First-principles data

When TaRuCo₂ in P4/mmm is calculated with SevenNet-l3i5 (machine-learned potential), the ΔH_f is -0.23 eV per atom.

When ScYN2 in R3m is calculated with LDA (remark: doubtful: it includes the strain energy of another functional's geometry), the ΔH_f is -1.87 eV per atom.

We ran GGA-PBE on MgHgSeTe in R3m and found that its ΔH_f is -0.62 eV per atom.

When cubic magnesium silicide is calculated with r²SCAN, the ΔH_f is -0.20 eV per atom. Experiment gives it a formation enthalpy of -67 kJ/mol, or -0.23 eV/atom.

We ran r²SCAN on CuPt-ordered InGaP₂ in R3m (remark: doubtful: it includes the strain energy of another functional's geometry) and found that its ΔH_f is -0.40 eV per atom.

When RuCuAl₄ in I422 is calculated with GGA-PBEsol, the ΔH_f is -0.32 eV per atom.

When Hf₂ZrCN₂ in P-3m1 is calculated with RPBE (remark: doubtful: it includes the strain energy of another functional's geometry), the ΔH_f is -1.52 eV per atom.

We ran GGA-PBEsol on VNbCN in P3m1 and found that its ΔH_f is -0.84 eV per atom.

When InGaN₂ in P3m1 is calculated with PET-OMAD-S (machine-learned potential), the ΔH_f is -0.24 eV per atom.

We ran PET-OMat-S (machine-learned potential) on SrSi₂ (strontium disilicide) in P-3m1 and found that its ΔH_f is -0.36 eV per atom. When SrSi2 (I41/amd) is measured, the formation enthalpy is -120.9 kJ/mol (298 K, Knudsen effusion mass spectrometry and weight loss).

When TaTiC₂ in P4/mmm is calculated with r²SCAN, the ΔH_f is -0.96 eV per atom.

We ran GGA-PBEsol on NaLi3Br4 in Pm-3m and found that its ΔH_f is -1.65 eV per atom.

When TiNbC₂ in R-3m is calculated with MS2 (remark: doubtful: it includes the strain energy of another functional's geometry), the ΔH_f is -0.77 eV per atom.

When AgCuSn2 in P3m1 is calculated with SevenNet-0 (machine-learned potential), the ΔH_f is 0.16 eV per atom.

When MoAlN2 in P3m1 is calculated with GGA-PBE (remark: doubtful: it includes the strain energy of another functional's geometry), the ΔH_f is -0.66 eV per atom.

We ran r²SCAN on NbMo in Pm-3m and found that its ΔH_f is -0.13 eV per atom.

We ran GGA-PBEsol on B₂AsSb in P-4m2 and found that its ΔH_f is 0.22 eV per atom.

When NiCuSn₂ in P-3m1 is calculated with GGA-PBE, the ΔH_f is -0.15 eV per atom.

When VF2 in Fm-3m is calculated with GGA-PBEsol, the ΔH_f is -2.14 eV per atom.

We ran GGA-PBEsol on Al₂CGe in P6₃/mmc and found that its ΔH_f is -0.05 eV per atom.

We ran PET-MAD-S 1.6 (machine-learned potential) on MgCu2-type ZrV₂ and found that its ΔH_f is 0.05 eV per atom.

When BPS₄ (boron thiophosphate) in I-4 is calculated with r²SCAN (remark: doubtful: it includes the strain energy of another functional's geometry), the ΔH_f is -0.36 eV per atom.

When AuPd₂In in P-3m1 is calculated with AM05, the ΔH_f is -0.18 eV per atom.

We ran GGA-PBE on TaVN₂ in P-6m2 and found that its ΔH_f is -1.22 eV per atom.

We ran r²SCAN on L21 ScPd₂Al (remark: doubtful: it includes the strain energy of another functional's geometry) and found that its ΔH_f is -0.98 eV per atom.

We ran LAK on Heusler YPd₂Sn and found that its ΔH_f is -0.79 eV per atom.

We ran GGA-PBE on Ti3AlB in Pm-3m and found that its ΔH_f is -0.40 eV per atom.

When TiNbC in R3m is calculated with r²SCAN, the ΔH_f is -0.66 eV per atom.

When HfNbN in P3m1 is calculated with GGA-PBEsol, the ΔH_f is -1.18 eV per atom.

We ran r²SCAN on WC-type NbN in P-6m2 and found that its ΔH_f is -1.33 eV per atom. Experimentally, NbN (hexagonal) has a formation enthalpy of -56.8 kcal/mol.

We ran GGA-PBE on Nb2MoCN2 in P-6m2 and found that its ΔH_f is -0.69 eV per atom.

We ran optB86b-vdW on ScInN₂ in R-3m and found that its ΔH_f is -0.98 eV per atom.